Computed values

L10 NiFe by DFT-PBE => V/N 11.4 Å³/atom [experiment: volume = 11.49 Å³/atom (diffraction)]
TiVO3 (space group R-3), -1% biaxial strain in the (11-20) plane by WC => maximum local spin moment 1.798 μB